crystal, symmetry, case, method, remark, bulk resistivity at room temperature [uOhm cm], observed
La2Ag3In, "Cm, #8", -, r²SCAN, -, 74, -
Ta2HfAsP2, "Amm2, #38", in the unit cell of Ta2NbAsP2, r²SCAN, -, 50, -
CuSnAsSb, R3m, -, GGA-PBEsol, -, 38, -
Zr4Cd, "I4/mmm, #139", -, GGA-PBEsol, -, 56, -
Hf2Ge, I4/mcm, -, GGA-PBEsol, -, 22, "resistivity = 40 μΩ cm (polycrystal, 293 K, four-probe)"
VNb2, "P-3m1, #164", -, r²SCAN, -, 39, -
V2AlO, "P63/mmc, #194", -, r²SCAN, -, 59, -
NbTaW2Mo4, "P4/mmm, #123", -, r²SCAN, -, 5, -
Ti3N, "Cmmm, #65", in the unit cell of Ti3O, GGA-PBEsol, -, 26, -
TiWAl, "I4mm, #107", -, GGA-PBEsol, doubtful, 86, -
SrAgAl6, "P4/mmm, #123", -, GGA-PBEsol, -, 17, -
Nb4SiC2Sb, "P-6m2, #187", -, GGA-PBEsol, -, 28, -
NiAl4, R-3m, -, r²SCAN, -, 6, -
L12 Au3Li, -, -, GGA-PBEsol, -, 8, -
MgMo4AlC2, "P-6m2, #187", -, r²SCAN, -, 20, -
Ti4AuAsO2, P-6m2, -, GGA-PBEsol, -, 83, -